C10H10Cl2HgN6O2 (P-1, triclinic) | rVV10 | average volume per atom 10.9 A^3/atom [expt.: volume 11.54 Å³/atom (298 K, diffraction)]
LaNi4Y2Zn2 (C2/m, monoclinic) | MACE-MPA-0 (machine-learned potential) | average volume per atom 18.6 A^3/atom
Cl3F3GeSi (C2/m, monoclinic), at a pressure of 2 GPa | PET-MAD-S 1.6+D3(BJ) (machine-learned potential) | average volume per atom 20.2 A^3/atom
C2Ge10SiSn3 (Cm, monoclinic), +1.2% uniaxial strain parallel to [010] | PBEsol | average volume per atom 21.5 A^3/atom
NbO2 (I4_1/amd, tetragonal), biaxially strained by -1.5% in the (001) plane | r2SCAN | average volume per atom 11.5 A^3/atom [expt.: unstrained NbO2 (I41/a): volume 11.59 Å³/atom (diffraction)]
AlCaIrTi (F-43m, cubic) | PET-OMAD-S (machine-learned potential) | average volume per atom 16.5 A^3/atom
GeSc2SiV2 (I4mm, tetragonal) | PET-OMat-S (machine-learned potential) | average volume per atom 16.9 A^3/atom
A15 PdV3 (Pm-3n, cubic), +0.5% uniaxial strain parallel to [111] | r2SCAN | average volume per atom 13.7 A^3/atom [expt.: unstrained PdV3 (Pm-3n): volume 13.96 Å³/atom (diffraction)]